{"compound": "lanthanum iridium iodide (La2Ir2I)", "space_group": "P6_3/mmc", "method": "PET-OMat-S (machine-learned potential)", "shear modulus (Hill average) [GPa]": 22.67, "Young's modulus (Hill average) [GPa]": 60.07, "elastic constant C11 [GPa]": 129.5, "elastic constant C12 [GPa]": 86.11, "elastic constant C13 [GPa]": 17.43, "elastic constant C33 [GPa]": 70.42}
{"compound": "scandium aluminate perovskite", "system": "+2.4% biaxial strain parallel to (001), zero out-of-plane strain", "method": "DFT-PBE", "static dielectric constant": 23.1}
{"compound": "double perovskite Ba2ScNbO6", "space_group": "Fm-3m", "method": "DFT-r2SCAN", "remark": "doubtful: it includes the strain energy of another functional's geometry", "formation energy [eV/atom]": -3.45}
{"compound": "calcium titanium cadmium antimonide (CaTiCd4Sb4)", "space_group": "P2/m", "method": "RPBE", "net magnetic moment [μB/atom]": 0.19}
{"compound": "spinel cadmium indate", "space_group": "Fd-3m", "system": "uniaxial [110] strain of +1%", "method": "WC", "volume [Å³/atom]": 14.2, "measured": "unstrained CdIn2O4 (Fd-3m): volume = 13.75 Å³/atom (diffraction)"}
{"compound": "ordered Sn0.25Ge0.5Si0.25O2", "space_group": "C2/m", "method": "r2SCAN+rVV10", "hole mass (harmonic mean over directions) [m_e]": 1.383}
{"compound": "cobalt monogermanide", "space_group": "Pm-3m", "method": "DFT-r2SCAN", "volume [Å³/atom]": 12.2}
{"compound": "ordered Cd0.25Zn0.75Se0.25Te0.75", "space_group": "P3m1", "system": "under 1.5 GPa pressure", "method": "Stillinger-Weber (force field)", "lowest optical phonon at the zone centre (negative if imaginary) [cm⁻¹]": 40.64}
{"compound": "zirconium tantalum cobalt silicide (ZrTaCoSi2)", "space_group": "I-4m2", "system": "ε_biax = -3% in the (001) plane", "method": "DFT-PBEsol", "net magnetic moment [μB/atom]": 0.32}
{"compound": "ordered SnHfS3.5Se0.5", "space_group": "P3m1", "system": "in the Sn2Pt2S7Se lattice", "method": "PBE+D3(BJ)", "mean distance to the nearest neighbour [Å]": 2.549, "mean distance from the Hf site to its 6 nearest neighbours [Å]": 2.529}
{"compound": "HfZrO4", "space_group": "Pmmn", "system": "-1.5% biaxial strain in the (001) plane", "method": "PET-OMAD-S (machine-learned potential)", "energy relative to the unstrained cell [meV/atom]": 8.759, "mean in-plane stress, positive in tension [GPa]": -8.753}
{"compound": "In2PSb", "space_group": "P-4m2", "method": "DFT-PBEsol", "elastic constant C44 [GPa]": 30.99, "Poisson's ratio (Hill average)": 0.297, "Vickers hardness (empirical estimate) [GPa]": 3.707, "longitudinal speed of sound in a polycrystal [km/s]": 3.996, "transverse speed of sound in a polycrystal [km/s]": 2.146, "elastic Debye temperature [K]": 230.2}